According to r2SCAN meta-GGA, Cu1 Hf3 Ru2 [P4/mmm, tetragonal] has a V/N of 16.8 A^3/atom. At the r2SCAN meta-GGA level, Hf3 N4 Ta1 [P4/mmm, tetragonal] shows a V/N of 11.3 A^3/atom. At the SCAN+rVV10 level, Cr7 Mo1 [I4/mmm, tetragonal] ((001) biaxial strain, ε = +1%) shows a V/N of 11.9 A^3/atom. According to HSE06 hybrid DFT, Ca2Co3Au [R-3m] (+2% biaxial strain in the (10-10) plane) has a V/N of 19.0 A^3/atom. According to r2SCAN+rVV10+SOC, Al1 Cd2 K1 S4 [I-42m, tetragonal] has a V/N of 23.8 A^3/atom. At the r2SCAN meta-GGA level, Ba2LuZrO6 [C2/m] shows a V/N of 15.4 A^3/atom. According to r2SCAN meta-GGA, Cu2 Ni1 O2 [R-3m, rhombohedral] (remark: doubtful) has a V/N of 9.7 A^3/atom. At the r2SCAN+rVV10 level, F6 Fe1 In1 [R-3, rhombohedral] (remark: not the ground state) shows a V/N of 12.9 A^3/atom. According to DFT (PBEsol), In1 S2 Sc1 [P63/mmc, hexagonal] has a V/N of 21.4 A^3/atom. According to r2SCAN+rVV10, Cu1 F1 [I4/mmm, tetragonal] has a V/N of 11.4 A^3/atom. At the HSE12s level, Hf2 Ta1 Ti8 Zr1 [C2/m, monoclinic] shows a V/N of 18.7 A^3/atom. According to r2SCAN meta-GGA, Ag1 Au1 Cl6 [R-3, rhombohedral] ((0001) biaxial strain, ε = -1.5%) has a V/N of 23.9 A^3/atom. At the DFT-LDA level, Cu1 Rh2 Ta1 [P4/mmm, tetragonal] shows a V/N of 13.6 A^3/atom. At the r2SCAN+D4 level, O3 Ra2 Rb2 [C2/m, monoclinic] shows a V/N of 26.9 A^3/atom. According to r2SCAN meta-GGA, Cl4 Hg1 Li2 [I-42m, tetragonal] (at 0.5 GPa) has a V/N of 23.9 A^3/atom. In the lab, Pd1 Se2 (Pbca) shows a volume of 21.20 Å³/atom (diffraction). At the rev-vdW-DF2 level, Pd1 Se2 [Pbca, orthorhombic] shows a V/N of 20.6 A^3/atom. Experimentally, unstrained Cr1 Cu1 O2 (R-3m) has a volume of 10.91 Å³/atom (diffraction). At the PET-OMat-S (machine-learned potential) level, Cr1 Cu1 O2 [Cmcm, orthorhombic] (uniaxially strained by -1.5% along [100]) shows a V/N of 11.4 A^3/atom. According to DFT (PBEsol), B3 Mo1 [C2/m, monoclinic] has a V/N of 8.4 A^3/atom. According to DFT (PBEsol), Cd1 Mg1 S1 Se2 Zn1 [Cc, monoclinic] (uniaxially strained by -1.5% along [010]) has a V/N of 24.1 A^3/atom. At the r2SCAN+D3(BJ) level, Cd1 Hg1 S4 Zn2 [I-42m, tetragonal] shows a V/N of 22.1 A^3/atom. In experiments on LuPO4 (I41/amd), the volume is 11.45 Å³/atom (diffraction). According to optB88-vdW, zircon-type LuPO4 [I41/amd] has a V/N of 11.6 A^3/atom. At the r2SCAN0 level, K4Na2AsBi [P-6m2] shows a V/N of 35.5 A^3/atom. In experiments on Rh (Fm-3m), the volume is 13.75 Å³/atom (diffraction). According to LDA+SOC, Rh [P63/mmc, hexagonal] has a V/N of 13.3 A^3/atom. According to optB88-vdW, C4 Nb1 Si2 Ta1 [P3m1, trigonal] (uniaxially strained by -1.6% along [11-20]) has a V/N of 12.3 A^3/atom.